Calculated properties

YSc3InN5 in Cmmm | GGA-PBEsol | density 5.573 g cm⁻³ | mean nearest-neighbor separation 2.249 Å | lattice parameter a 4.601 Å | unit-cell parameter b 23.01 Å | lattice parameter c 4.601 Å
In in I41/amd | GGA-PBE (remark: doubtful) | density 6.641 g cm⁻³ [observed: In (A6, I4/mmm): density = 7.31 g/cm³ (298 K)]
dhcp Pd | GGA-PBEsol | density 12.13 g cm⁻³ | mean nearest-neighbor separation 2.736 Å | lattice parameter a 2.736 Å | lattice parameter c 8.989 Å | average distance from the Pd site to its 12 nearest neighbors 2.741 Å [observed: Pd (Fm-3m): density = 12 g/cm³ (at STP)]
Cu6FeGeS8 in F-43m, -2.4% (001) biaxial strain | GGA-PBEsol | density 4.644 g cm⁻³ | mean nearest-neighbor separation 2.217 Å | shortest center-to-vertex distance in the Fe coordination polyhedron 2.169 Å | first-shell Fe bond distance (max.) 2.169 Å | (001) out-of-plane strain 3.456 %
CdSbInS4 in I-4 | GGA-PBEsol | density 4.311 g cm⁻³ | mean nearest-neighbor separation 2.511 Å | lattice parameter a 5.624 Å | lattice parameter c 11.62 Å | average distance from the In site to its 4 nearest neighbors 2.476 Å
Cu6Sb3As in R-3m | r²SCAN | density 6.846 g cm⁻³ | mean nearest-neighbor separation 2.439 Å | lattice parameter a 8.316 Å | lattice parameter c 9.981 Å | average distance from the Cu site to its 8 nearest neighbors 2.728 Å
RhCo in Imma | GGA-PBEsol | density 11.08 g cm⁻³ | mean nearest-neighbor separation 2.560 Å | lattice parameter a 5.165 Å | unit-cell parameter b 7.335 Å | lattice parameter c 5.119 Å
TaNb3P4 in C2/m | r²SCAN | density 7.424 g cm⁻³ | mean nearest-neighbor separation 2.472 Å | lattice parameter a 11.86 Å | unit-cell parameter b 3.559 Å | lattice parameter c 6.253 Å | conventional unit cell angle β 98.64 deg
CdSnGe2O4 in P4mm | rev-vdW-DF2 | density 6.028 g cm⁻³ | mean nearest-neighbor separation 2.104 Å | lattice parameter a 3.260 Å | lattice parameter c 11.41 Å | average distance from the Sn site to its 6 nearest neighbors 2.490 Å
NaCl-type TlI, -0.5% (001) biaxial strain | GGA-PBE | density 6.134 g cm⁻³ | mean nearest-neighbor separation 3.545 Å | shortest center-to-vertex distance in the Tl coordination polyhedron 3.545 Å | first-shell Tl bond distance (max.) 3.568 Å | (001) out-of-plane strain 0.136 % [observed: unstrained TlI (Cmcm): density = 7.09 g/cm³ (288 to 298 K)]
TaHf2C3 in Immm | GGA-PBE | density 13.20 g cm⁻³ | mean nearest-neighbor separation 2.276 Å | lattice parameter a 3.240 Å | unit-cell parameter b 4.579 Å | lattice parameter c 9.732 Å | average distance from the Hf site to its 6 nearest neighbors 2.302 Å
ZrGe2 in Fddd | GGA-PBEsol | density 7.444 g cm⁻³ | mean nearest-neighbor separation 2.720 Å | lattice parameter a 5.219 Å | unit-cell parameter b 8.869 Å | lattice parameter c 9.118 Å | average distance from the Zr site to its 10 nearest neighbors 2.886 Å
Sn2SSe in R-3m | r²SCAN | density 5.598 g cm⁻³ | mean nearest-neighbor separation 2.937 Å | lattice parameter a 4.184 Å | lattice parameter c 20.45 Å | average distance from the Sn site to its 6 nearest neighbors 2.957 Å
TiNbVN3 in C2/c | GGA-PBE | density 6.616 g cm⁻³ | mean nearest-neighbor separation 2.096 Å | lattice parameter a 5.269 Å | unit-cell parameter b 9.029 Å | lattice parameter c 5.213 Å | conventional unit cell angle β 108.8 deg
Ge2SiC in R3m, external pressure of 3 GPa | GGA-PBE | density 4.890 g cm⁻³ | mean nearest-neighbor separation 2.060 Å | shortest center-to-vertex distance in the C coordination polyhedron 1.840 Å | first-shell C bond distance (max.) 2.045 Å
Ga2AlP3 in P3m1, P3m1 order with 17% unlike pairs | GGA-PBEsol | density 3.552 g cm⁻³ | mean nearest-neighbor separation 2.356 Å | lattice parameter a 3.840 Å | lattice parameter c 18.99 Å
SnCdS2 in P-6m2 | rev-vdW-DF2 | density 4.053 g cm⁻³ | mean nearest-neighbor separation 2.556 Å | lattice parameter a 4.107 Å | lattice parameter c 16.57 Å | average distance from the Cd site to its 3 nearest neighbors 2.417 Å
willemite-II Si3N4, +1.5% uniaxial deformation along [001] | GGA-PBE | density 3.394 g cm⁻³ | mean nearest-neighbor separation 1.757 Å | shortest center-to-vertex distance in the N coordination polyhedron 1.757 Å | first-shell N bond distance (max.) 1.760 Å | mean lateral strain ε_lat -0.510 % [observed: unstrained Si3N4 (phase not stated): density = 3.18 g/cm³ (whiskers)]
PdCo2Ni in P21/m | GGA-PBEsol | density 10.17 g cm⁻³ | mean nearest-neighbor separation 2.444 Å | lattice parameter a 5.097 Å | unit-cell parameter b 2.569 Å | lattice parameter c 7.059 Å | conventional unit cell angle β 90.52 deg
BaCO3 in R-3c | GGA-PBEsol | density 3.930 g cm⁻³ | mean nearest-neighbor separation 1.571 Å | lattice parameter a 5.385 Å | average distance from the Ba site to its 6 nearest neighbors 2.668 Å [observed: BaCO3 (Pnma): density = 4.3 g/cm³ (288 K)]
BeZnS2 in P-6m2 | GGA-PBEsol | density 3.295 g cm⁻³ | mean nearest-neighbor separation 2.172 Å | lattice parameter a 3.762 Å | lattice parameter c 5.695 Å | average distance from the Be site to its 3 nearest neighbors 2.172 Å
InGaAl2Sb4 in P1, P1 order with 50% unlike pairs | r²SCAN | density 4.906 g cm⁻³ | mean nearest-neighbor separation 2.681 Å | lattice parameter a 7.661 Å | unit-cell parameter b 8.856 Å | lattice parameter c 8.863 Å
NbP in P-6m2 | GGA-PBE | density 6.418 g cm⁻³ | mean nearest-neighbor separation 2.546 Å | lattice parameter a 3.330 Å | lattice parameter c 3.339 Å | average distance from the P site to its 6 nearest neighbors 2.546 Å [observed: NbP (tetragonal, I41md): density = 6.5 g/cm³ (298 K)]
ilmenite-type MnGeO3 in R-3 | GGA-PBEsol | density 5.621 g cm⁻³ | mean nearest-neighbor separation 1.919 Å | lattice parameter a 5.010 Å | lattice parameter c 14.31 Å | average distance from the Ge site to its 6 nearest neighbors 1.917 Å [observed: a = 5.015, c = 14.331 Å (ilmenite); MnGeO3 (orthopyroxene (enstatite type), Pbca): density = 4.777 g/cm³ (X-ray lattice constants)]
SnC11 in P-6m2 | rev-vdW-DF2 | density 3.082 g cm⁻³ | mean nearest-neighbor separation 1.606 Å | lattice parameter a 2.782 Å | lattice parameter c 20.16 Å | average distance from the Sn site to its 3 nearest neighbors 1.606 Å
AlSb in Immm | GGA-PBE | density 5.292 g cm⁻³ | mean nearest-neighbor separation 2.852 Å | lattice parameter a 3.359 Å | unit-cell parameter b 4.871 Å | lattice parameter c 5.704 Å | average distance from the Al site to its 8 nearest neighbors 3.032 Å [observed: AlSb (F-43m): density = 4.26 g/cm³ (300 K)]
CuLaOTe in P4/nmm | GGA-PBEsol | density 7.324 g cm⁻³ | mean nearest-neighbor separation 2.501 Å | lattice parameter a 4.134 Å | lattice parameter c 9.182 Å | average distance from the La site to its 4 nearest neighbors 2.380 Å [observed: a = 4.178 Å (single crystal, 153 K, single-crystal X-ray diffraction)]
ordered IrGe0.25Si0.75 in R3 | GGA-PBE | density 13.82 g cm⁻³ | mean nearest-neighbor separation 2.495 Å | lattice parameter a 6.778 Å | lattice parameter c 8.389 Å | average distance from the Ir site to its 13 nearest neighbors 2.771 Å
LiPZr2O6 in P4/mmm | GGA-PBE | density 3.815 g cm⁻³ | mean nearest-neighbor separation 2.202 Å | lattice parameter a 4.090 Å | lattice parameter c 8.233 Å | average distance from the P site to its 12 nearest neighbors 2.753 Å
Ti3Mo3Al2C4 in P-3m1 | GGA-PBEsol | density 6.114 g cm⁻³ | mean nearest-neighbor separation 2.206 Å | lattice parameter a 3.007 Å | lattice parameter c 18.50 Å | average first-shell bond length around the Mo site 2.137 Å
TaSSe in P-3m1, P-3m1 ordered phase, 25% dissimilar pairs | PBE+D3(BJ) | density 8.168 g cm⁻³ | mean nearest-neighbor separation 2.509 Å | lattice parameter a 3.362 Å | lattice parameter c 24.26 Å
rutile-type SiO2 | r²SCAN | density 4.266 g cm⁻³ | mean nearest-neighbor separation 1.762 Å | lattice parameter a 4.183 Å | lattice parameter c 2.673 Å | shortest Si–X distance (X any atom) 1.762 Å [observed: density = 4.28 g/cm³ (stishovite, 298 K, crystallographic), a = 4.18, c = 2.668 Å (stishovite)]